Calculated properties

compound, symmetry, case, theory, remark, result, measured
Ga2AgCuSe4, "I-4, #82", -, B3LYP, -, theoretical smallest direct gap 1.584 eV, -
Sn2ZrPb3O9, "P4mm, #99", at the lattice parameters of Pb3ZrTi2O9, LDA, -, theoretical band gap 2.0 eV, -
CrLaGe3, "P6_3/mmc, #194", (10-10)-plane biaxial strain: -3%, PBEsol, -, net magnetic moment 0.2 μB/atom, "unstrained CrLaGe3 (hexagonal, P63/mmc): saturation moment per atom = 0.25 μB"
In5P3Sb2, "Cm, #8", (001)-plane biaxial strain: +3.6%, MACE-MPA-0 (machine-learned potential), -, volume 31 Å³/atom, -
antiperovskite GaCr3N, -, -, r2SCAN, -, lowest optical phonon at the zone centre (negative if imaginary) 94.67 cm⁻¹, -
VFeLa2S6, "Fm-3m, #225", -, PBEsol, -, volume 19 Å³/atom, -
LiScSTe, Pmm2, -, PET-OMat-S (machine-learned potential), -, bulk modulus 50 GPa, -
GaInAs2, "P3m1, #156", -, r²SCAN0, -, theoretical smallest direct gap 0.976 eV, "Ga0.5In0.5As (alloy, F-43m): band gap = 0.75 eV"
CsSr4, R-3m, -, PBEsol, -, volume 58 Å³/atom, -
GaIn2SbAs4, "I-4, #82", -, PET-OMAD-S (machine-learned potential), without LO-TO splitting, highest zone-center phonon frequency 227 cm-1, -
ScBN2, "P3m1, #156", -, GW (G0W0 from PBE), -, theoretical smallest direct gap 3.090 eV, -
CsTlTiF6, P3m1, -, PBE0, -, theoretical band gap 6.1 eV, -
MoSiC2, "R3m, #160", -, PBE, -, lattice constant a 3.112 Å; lattice constant c 16.77 Å; density 5.243 g/cm³; mean distance to the nearest neighbour 1.937 Å, -
AlGa4InN6, "P3m1, #156", -, MACE-MPA-0 (machine-learned potential), without LO-TO splitting, highest zone-center phonon frequency 710 cm-1, -
dimanganese arsenide, "P4/nmm, #129", uniaxial strain ∥ [110]: +2.4%, LDA, -, density of states within about 0.2 eV of the Fermi level 0.538 states/eV per atom; spin polarisation near the Fermi level -49.92 %; largest spin moment on one atom 3.165 μB, "unstrained Mn2As (Cu2Sb (C38) type, P4/nmm): ordered moment = 3.5 μB (for Mn, 298 K, B site, neutron diffraction)"
AgSrLaTeO6, F-43m, -, r2SCAN, -, formation energy -2.0 eV/atom, -
vanadium dioxide, "Fd-3m, #227", -, HSE06, -, net magnetic moment 0.3 μB/atom, -
Hf2Nb2Si3Ge, Pm, -, PBEsol, -, density 9.006 g/cm³; mean distance to the nearest neighbour 2.529 Å; lattice constant a 5.126 Å; lattice constant b 3.718 Å; lattice constant c 7.228 Å; β of the conventional cell 110.5 °, -
MoWS2Se2, "Pm, #6", -, PBE+D3(BJ), -, lattice constant a 5.560 Å; lattice constant b 3.214 Å; lattice constant c 12.49 Å; density 7.469 g/cm³; mean distance to the nearest neighbour 2.446 Å; β of the conventional cell 90.00 °, -
Rh3AgB4, Pmm2, -, PET-OMAD-S (machine-learned potential), doubtful: it relaxed to a cell whose proportions differ from the given one's by over 8%, formation energy -0.1 eV/atom, -
InSc3YN5, "Cm, #8", uniaxial strain ∥ [010]: +1.2%, PBE, -, hole mass (harmonic mean over directions) 0.583 m_e, -
Co9NdSi2, "I4_1/amd, #141", -, PBE, -, lattice constant a 9.711 Å; lattice constant c 6.303 Å, "a = 9.794 Å (BaCd11-derived tetragonal, polycrystal, along a, X-ray diffraction)"
Ni2PtPdCo2, "P3m1, #156", uniaxial strain ∥ [0001]: -0.8%, EAM (force field), -, "energy relative to the unstrained cell 0.519 meV/atom; uniaxial stress, positive in tension -1.690 GPa", -
PbHfZn2O6, "R3, #146", -, PBEsol, -, formation energy -1.9 eV/atom, -
SnGe3Se4, "Pm, #6", -, GW (G0W0 from PBE), -, theoretical smallest direct gap 1.107 eV, -
BiCa2Cl, "P3m1, #156", -, LDA, without LO-TO splitting, highest zone-center phonon frequency 248 cm-1, -
InSc4N5, "C2/m, #12", -, PBE, -, mean electron effective mass 0.42 m_e, -
Fe3Co3Ni4, P4mm, -2% uniaxial strain along [001], PBE, -, net magnetic moment 1.5 μB/atom, "unstrained Fe3Co3Ni4 (alloy, Fm-3m): saturation moment per atom = 1.459 μB (saturation magnetisation from 60-300 K extrapolated to 0 K)"
Ag2AuTi, "P4/mmm, #123", -, PBE, doubtful: it includes the strain energy of another functional's geometry, formation energy 0.0 eV/atom, -
TiZrCl8, "P2, #3", (001)-plane biaxial strain: +1%, PBE+D3(BJ), -, volume 27 Å³/atom, -
4H-zinc sulfide, -, (0001)-plane biaxial strain: +2.4%, SevenNet-0 (machine-learned potential), -, "energy relative to the unstrained cell 9.742 meV/atom; mean in-plane stress, positive in tension 3.112 GPa", -
AgK2Sb, "Cmcm, #63", -, PET-OMAD-S (machine-learned potential), -, lowest optical phonon at the zone centre (negative if imaginary) 52.61 cm⁻¹, -